At the HSE06 level, CoNi<sub>2</sub>Ga<sub>3</sub> (No. 123) (at 6 GPa) shows a volume per atom of 11.5 Å³/atom.
At the rSCAN level, CaYSbS (No. 160) (remark: doubtful: it includes the strain energy of another functional's geometry) shows a ΔE<sub>f</sub> of -1.79 eV atom⁻¹.
According to HSE06+D3, GaSeCl (P21/m) (on the lattice of GaSCl) (remark: without LO-TO splitting) has an ω<sub>max</sub>(Γ) of 432 cm-1.
At the PBEsol level, Zr<sub>6</sub>ScGa<sub>2</sub>N<sub>3</sub> (No. 12) shows a volume per atom of 16.3 Å³/atom.
At the PBEsol level, GaAlSb2 (R3m) (remark: without LO-TO splitting) shows an ω<sub>max</sub>(Γ) of 322 cm-1.
Experiment gives Y2O3 (Ia-3) a volume of 14.91 Å³/atom (diffraction). According to BLYP, yttrium sesquioxide (Y<sub>2</sub>O<sub>3</sub>) (No. 194) has a volume per atom of 16.1 Å³/atom.
At the PET-MAD-S 1.6 (machine-learned potential) level, Mg<sub>4</sub>CdO<sub>5</sub> (No. 12) shows a K<sub>0</sub> of 150 GPa.
According to WC, Ca<sub>2</sub>Zn<sub>2</sub>SiAl (No. 187) has a density of states within about 0.2 eV of the Fermi energy of 0.466 states/eV per atom.